We ran MS-B86bl on intermetallic MgTaIr₂ (space group Pmmm, No. 47) and found that its mean atomic volume is 15.4 Å^3/atom.
When Ga₈P₃As₄Sb (space group Pm, No. 6) is calculated with r2SCAN, the harmonic average of the effective mass of holes over crystal directions is 0.172 m₀.
We ran r2SCAN on anti-ThCr2Si2-type La₂BiO₂ (-0.8% equibiaxial strain in (001)) and found that its N(E) within ~0.2 eV of EF is 0.150 states/eV per atom, its strain energy Es is 1.297 meV per atom and its mean in-plane stress σ∥ (positive = tensile) is -1.137 GPa.
When the gallium aluminum nitride GaAl₂N₃ (space group Imm2, No. 44) is calculated with PET-OMAD-S (machine-learned potential), the mean atomic volume is 10.8 Å^3/atom.
We ran LDA on Ca2GaSn (space group P4/mmm) and found that its N(E) within ~0.2 eV of EF is 0.394 states/eV per atom and its mean Fermi velocity ⟨vF⟩ is 7.870 10⁵ m/s.
We ran AM05 on MgTl₂SiTe₄ (space group I4̄2m, No. 121) ([100] axis strained uniaxially by +3%) and found that its strain energy Es is 1.878 meV per atom and its uniaxial normal stress (compression negative) is 0.636 GPa.
When BaZn3In (space group I4mm) is calculated with PBEsol, the formation enthalpy is -0.22 eV per atom.
When Al₄PAs₃ (space group R3m, No. 160) (-1% equibiaxial strain in (0001)) is calculated with GFN1-xTB (tight binding), the mean atomic volume is 21.3 Å^3/atom.
When 1:2 ordered perovskite barium magnesium tantalate is calculated with PBEsol, the lowest Γ-point phonon frequency excluding acoustic modes (imaginary reported as negative) is 95.26 cm^-1, the lattice thermal conductivity at 300 K, averaged over x, y and z is 5.061 W/m·K, the in-plane (⊥ c) lattice thermal conductivity at 300 K is 5.333 W/m·K, the κph ∥ c at 300 K is 4.518 W/m·K and the average lattice thermal conductivity of the isotopically pure crystal at 300 K is 5.085 W/m·K.
We ran LDA on KSiH₃ (potassium silanide) (space group P2₁/m, No. 11) and found that its Debye temperature derived from elastic moduli is 358.5 K.
We ran r2SCAN on InGaZnO₄ (IGZO) (space group R3m, No. 160) ([11̄00] axis strained uniaxially by +0.75%) and found that its lowest Γ-point phonon frequency excluding acoustic modes (imaginary reported as negative) is 89.76 cm^-1, its orientationally averaged electronic relative permittivity εr,∞ is 4.087 and its isotropically averaged refractive index n(λ → ∞) is 2.022. As measured, unstrained InGaZnO4 (phase not stated) has an electronic permittivity of 3.6.
When the lanthanum aluminum carbide LaAl₂C₂ (space group P3̄m1, No. 164) is calculated with PBEsol (remark: without LO-TO splitting), the highest-frequency Γ mode without LO–TO splitting is 581 cm^-1.
We ran TASK on the indium gallium phosphide InGa₃P₄ (space group R3m, No. 160) and found that its computed Eg is 2.00 eV.
We ran EAM (force field) on intermetallic Pt₅Ag (space group Cmmm, No. 65) and found that its lowest Γ-point phonon frequency excluding acoustic modes (imaginary reported as negative) is 88.99 cm^-1.
When B3 beryllium selenide is calculated with PBEsol, the mean atomic volume is 16.8 Å^3/atom.
We ran PBEsol on InGa₃P₃As (space group Amm2, No. 38) ([001] axis strained uniaxially by -0.5%) and found that its lowest Γ-point phonon frequency excluding acoustic modes (imaginary reported as negative) is 56.78 cm^-1.
We ran HSE06 on the lanthanum titanium magnesium carbide LaTi₂MgC (space group P4/mmm, No. 123) and found that its mean atomic volume is 19.5 Å^3/atom.
We ran AFQMC on Li4OCl2 (space group I4/mmm) and found that its E_coh per atom is 3.788 eV per atom.
When TiO (titanium monoxide) (space group P6̄2m, No. 189) is calculated with SevenNet-0 (machine-learned potential), the mean atomic volume is 10.6 Å^3/atom. Experimentally, TiO (Fm-3m) has a volume of 9.11 Å³/atom (diffraction).
When intermetallic LaScPt₂Zn (space group I4̄m2, No. 119) (-1.5% equibiaxial strain in (001)) is calculated with PET-OMAD-S (machine-learned potential), the strain energy Es is 3.849 meV per atom and the mean in-plane stress σ∥ (positive = tensile) is -2.289 GPa.
We ran r2SCAN+D3(BJ) on InSiTe2S (space group C2) (at 0.5 GPa) and found that its maximum distance from Te to its first-shell neighbors is 2.509 Å and its volumetric strain is -2.010 %.
When CsAcTeSe (space group R3m, No. 160) is calculated with HSEsol, the computed lowest direct band-gap energy E_dir is 2.978 eV.
We ran PBEsol on SiS₂ (silicon disulfide) (space group Pna2₁, No. 33) (-0.75% equibiaxial strain in (001)) (remark: without LO-TO splitting) and found that its highest-frequency Γ mode without LO–TO splitting is 563 cm^-1. As measured, unstrained SiS2 (bulk chain structure of edge-sharing tetrahedra, Ibam) has a highest zone-centre phonon of 630 cm⁻¹ (Raman).
When the chromium nickel selenide CrNiSe₂ (space group P3̄1m, No. 162) is calculated with N12 (remark: not the ground state), the net magnetization is 0.59 μ_B/atom.
When Mg₂Si (magnesium silicide) (space group Fm3̄m, No. 225) (+3% equibiaxial strain in (110)) is calculated with mBEEF, the computed lowest direct band-gap energy E_dir is 2.312 eV. In the lab, unstrained Mg2Si (Fm-3m) shows a smallest direct gap of 2.17 eV (roughly, at 77 K, by reflectivity).
We ran PET-OMat-S (machine-learned potential) on the titanium germanide Ti₂Ge (space group I4/mcm, No. 140) and found that its ω_max(Γ) of the simulation cell is 333.3 cm^-1.
When the iridium gallium sulfide IrGaS (space group Pmn2₁, No. 31) is calculated with PBEsol, the electron effective mass is 0.54 m₀.
When NaSbTe₂ (space group P4mm, No. 99) is calculated with PBEsol, the formation enthalpy is -0.38 eV per atom.
We ran rev-vdW-DF2 on CdGeN₂ (cadmium germanium nitride) (space group R3m, No. 160) and found that its lowest Γ-point phonon frequency excluding acoustic modes (imaginary reported as negative) is 84.56 cm^-1.
When CaInO₂I (space group C2/m, No. 12) is calculated with PBEsol, the formation enthalpy is -1.99 eV per atom.
We ran PBEsol on PdF₄ (palladium tetrafluoride) (space group Fdd2, No. 43) (+2.4% equibiaxial strain in (001), other strain components zero) (remark: without LO-TO splitting) and found that its highest-frequency Γ mode without LO–TO splitting is 656 cm^-1.
We ran HISS on Ti3Ni (space group Pm-3n) (remark: without LO-TO splitting) and found that its highest-frequency Γ mode without LO–TO splitting is 273 cm^-1.